Computed values

| Compound | Space group | System | Method | Remark | Volume [Å^3/atom] | expt. |
|---|---|---|---|---|---|---|
| SbRh3 | Pm-3m | - | hybrid DFT (HSE06) | - | 15 | - |
| MoWCr2Ni2 | Imm2 | 1/1 SL | DFT (PBEsol) | - | 12 | - |
| MgTiO3 | Cmcm | - | SevenNet-0 (machine-learned potential) | - | 10 | MgTiO3 (R-3): volume = 10.25 Å³/atom (diffraction) |
| Co4Ni4N | I4/mmm | 1/1 SL | SevenNet-l3i5 (machine-learned potential) | - | 10 | - |
| Lu2NiIrAl4 | Amm2 | 1/1 SL | DFT (r2SCAN) | - | 18 | - |
| TaZrInAl | P4mm | - | DFT (PBEsol) | - | 19 | - |
| Cr2Ir2CoNi | Pm | 1/1 SL | MACE-MPA-0 (machine-learned potential) | - | 12 | - |
| Mg2Pt2AlGa | P-3m1 | 2/2 SL | DFT (PBEsol) | - | 16 | - |
| Cu3FeSe2S2 | P-42m | 2 + 2 superlattice | DFT (LDA) | - | 18 | - |
| TiMo | Pmmm | 1/1 SL | DFT (PBEsol) | - | 16 | - |
| SnGeSi2C2 | I-4m2 | 1/1 SL | PET-OMat-S (machine-learned potential) | - | 16 | - |
| Zr2Ti2Mn3Rh | P4/mmm | 4/4 SL | DFT (r2SCAN) | doubtful | 17 | - |
| La2AuZnSiGe | P3m1 | 2/2 SL | DFT (PBEsol) | - | 23 | - |
| TlAgSe | P4/nmm | - | PET-OMat-S (machine-learned potential) | - | 27 | TlAgSe (Pnma): volume = 25.11 Å³/atom (diffraction) |
| HfZrN | P2/m | - | SevenNet-l3i5 (machine-learned potential) | - | 16 | - |
| SiGe | P21 | 2 + 2 superlattice | SevenNet-0 (machine-learned potential) | - | 21 | - |
| Ti6AlSn | P-3m1 | 2 + 2 superlattice | DFT (PBEsol) | - | 17 | - |
| LiCo2Si | Fm-3m | - | HSE12s | - | 10 | - |
| CsKRbAu3As2 | R3m | 1/1 SL | DFT (PBEsol) | - | 29 | - |
| BaCdBiH | P4/nmm | - | PET-OMAD-S (machine-learned potential) | - | 25 | - |
| AuSn2 | Fm-3m | - | DFT (r2SCAN) | - | 25 | AuSn2 (Pbca): volume = 23.72 Å³/atom (diffraction) |
| Ga2Al2N3P | R3m | - | DFT (r2SCAN) | - | 13 | - |
| ordered Mg0.5Zn0.5O | P4/mmm | 1/1 SL | PBEsol+D3(BJ) | - | 9 | - |
| ScZr3P2 | I4mm | - | DFT (PBEsol) | - | 18 | - |
| Cu2InGaO4 | R-3m | 2 + 2 superlattice | DFT (r2SCAN) | - | 12 | - |
| rutile-type CoF2 | - | - | DFT (r2SCAN) | - | 12 | volume = 11.69 Å³/atom (diffraction) |
| Co8FeAg | P2/c | 2/2 SL | DFT (PBEsol) | - | 11 | - |
| A15 Ta3Sb | - | - | DFT (r2SCAN) | - | 18 | volume = 18.24 Å³/atom (diffraction) |
| YNi2SiGe | Pma2 | 2 + 2 superlattice | DFT (PBEsol) | - | 15 | - |
| B1 ZnO | - | - | PET-OMat-S (machine-learned potential) | - | 10 | ZnO (P63mc): volume = 11.90 Å³/atom (293 K, diffraction) |
| ZrPtSi2 | Cmcm | - | DFT (PBEsol) | - | 16 | - |
| Co2PtPdCu2 | P-4m2 | - | DFT (PBEsol) | - | 14 | - |